tungstenite (WS2) (P6_3/mmc), C at the S position, substituted fraction x = 1/16; HSE06+D3(BJ); calculated widest DOS gap near the Fermi level EF: 0.450 eV; calculated ε(lowest unoccupied) − ε(highest occupied): 0.450 eV [experiment: undoped WS2 (2H, P63/mmc): band gap 1.35 eV (single crystal, 300 K, indirect, optical absorption)]
YSc2In3N6 (Cm); HSE06; calculated widest DOS gap near the Fermi level EF: 2.065 eV; calculated ε(lowest unoccupied) − ε(highest occupied): 2.065 eV
Al8PAs3Sb4 (Pm); optB86b-vdW; calculated widest DOS gap near the Fermi level EF: 0.667 eV; calculated ε(lowest unoccupied) − ε(highest occupied): 0.667 eV
ZrP2S6 (P42/m); TASK; calculated widest DOS gap near the Fermi level EF: 2.345 eV; calculated ε(lowest unoccupied) − ε(highest occupied): 2.345 eV
TaS2H (R3m); MS-B86bl; calculated widest DOS gap near the Fermi level EF: 2.153 eV; calculated ε(lowest unoccupied) − ε(highest occupied): 2.153 eV
Cs2BrClF2 (I4mm), neutral Cs vacancy (site 1 of 2), 30-atom cell; AM05; calculated widest DOS gap near the Fermi level EF: 2.870 eV; calculated ε(lowest unoccupied) − ε(highest occupied): 0.000 eV
YSc4AlN6 (C2/m), Hf at the Sc position (site 1 of 2), substituted fraction x = 1/16; HSE06; calculated widest DOS gap near the Fermi level EF: 1.131 eV; calculated ε(lowest unoccupied) − ε(highest occupied): 0.000 eV
GaGeO3 (P-31m), Si at the Ga position, substituted fraction x = 1/6; HSE06; calculated widest DOS gap near the Fermi level EF: 3.373 eV; calculated ε(lowest unoccupied) − ε(highest occupied): 0.000 eV
MgSc2MnO6 (R-3), Cu at the Mg position, substituted fraction x = 1/4; r²SCAN+rVV10 (remark: doubtful); calculated widest DOS gap near the Fermi level EF: 1.138 eV; calculated ε(lowest unoccupied) − ε(highest occupied): 0.000 eV
Mg3V2O8 (Cmce), Ru substituting for V, 1 in 4; HSE06; calculated widest DOS gap near the Fermi level EF: 1.791 eV; calculated ε(lowest unoccupied) − ε(highest occupied): 1.791 eV; M_tot per cell: 1 Bohr magnetons; largest local spin magnetic moment μ_spin: 0.513 Bohr magnetons [experiment: undoped Mg3V2O8 (Cmce): optical gap 3.85 eV (fundamental absorption boundary, optical absorption)]
BiGaO3 (R-3), S at the O position, substituted fraction x = 1/24; HSE06 (remark: doubtful: it relaxed to a cell whose proportions differ from the given one's by over 8%); calculated widest DOS gap near the Fermi level EF: 4.031 eV; calculated ε(lowest unoccupied) − ε(highest occupied): 4.031 eV
GeO2 (I-4), P at the O position (site 2 of 2), substituted fraction x = 1/24; RS-DDH; calculated widest DOS gap near the Fermi level EF: 4.797 eV; calculated ε(lowest unoccupied) − ε(highest occupied): 4.797 eV; M_tot per cell: 1 Bohr magnetons; largest local spin magnetic moment μ_spin: 0.498 Bohr magnetons [experiment: undoped GeO2 (rutile, P42/mnm): band gap 4.68 eV]
wolframite-type ScTaO4; MN15; calculated widest DOS gap near the Fermi level EF: 7.619 eV; calculated ε(lowest unoccupied) − ε(highest occupied): 7.619 eV
Sn2S3Se (P3m1), I substituting for S (site 1 of 3), 1 in 12; PBEsol+D3(BJ); calculated widest DOS gap near the Fermi level EF: 0.530 eV; calculated ε(lowest unoccupied) − ε(highest occupied): 0.000 eV
chalcopyrite ZnSnP2, Co at the Zn position, 25% Co doping; mBJ; calculated widest DOS gap near the Fermi level EF: 0.798 eV; calculated ε(lowest unoccupied) − ε(highest occupied): 0.798 eV [experiment: undoped ZnSnP2 (chalcopyrite, I-42d): band gap 1.66 eV (at Γ)]
ScAg2CoF7 (Imma), Cl at the F position (next to 1 Sc), substituted fraction x = 1/28; HSE06 (remark: not the ground state); calculated widest DOS gap near the Fermi level EF: 3.188 eV; M_tot per cell: 12 Bohr magnetons; largest local spin magnetic moment μ_spin: 2.729 Bohr magnetons
Bi2InSe4I (C2/m); evGW0@r²SCAN; calculated widest DOS gap near the Fermi level EF: 1.862 eV; calculated ε(lowest unoccupied) − ε(highest occupied): 1.862 eV
tavorite FeSO4F (C2/c), Br at the O position (site 1 of 2), substituted fraction x = 1/16; HSE06 (remark: not the ground state); calculated widest DOS gap near the Fermi level EF: 2.596 eV; calculated ε(lowest unoccupied) − ε(highest occupied): 0.243 eV; M_tot per cell: 19 Bohr magnetons; largest local spin magnetic moment μ_spin: 4.210 Bohr magnetons
AuGaSe2 (Cc), neutral Au vacancy, 32-atom cell; HSE06; calculated widest DOS gap near the Fermi level EF: 1.929 eV; calculated ε(lowest unoccupied) − ε(highest occupied): 0.000 eV
rock-salt SrS (Fm-3m); r²SCAN+D3(BJ)-ATM; calculated widest DOS gap near the Fermi level EF: 2.895 eV; calculated ε(lowest unoccupied) − ε(highest occupied): 2.895 eV [experiment: band gap 4.32 eV (an indirect gap, at an unstated temperature)]
Si2CN4 (Pc), Nb at the Si position, substituted fraction x = 1/8; r²SCAN-L; calculated widest DOS gap near the Fermi level EF: 2.313 eV; calculated ε(lowest unoccupied) − ε(highest occupied): 0.521 eV
AgBF4 (Cmcm), Cl at the F position (site 1 of 2), substituted fraction x = 1/24; HSE06; calculated widest DOS gap near the Fermi level EF: 4.842 eV; calculated ε(lowest unoccupied) − ε(highest occupied): 4.842 eV
InGa6P5As2 (R3m), neutral Ga vacancy (site 3 of 6), supercell size: 42 atoms; HSE06; calculated widest DOS gap near the Fermi level EF: 0.759 eV; calculated ε(lowest unoccupied) − ε(highest occupied): 0.000 eV
Zn2Cl3Br (Pmm2); HSE06+D3; calculated widest DOS gap near the Fermi level EF: 4.375 eV; calculated ε(lowest unoccupied) − ε(highest occupied): 4.375 eV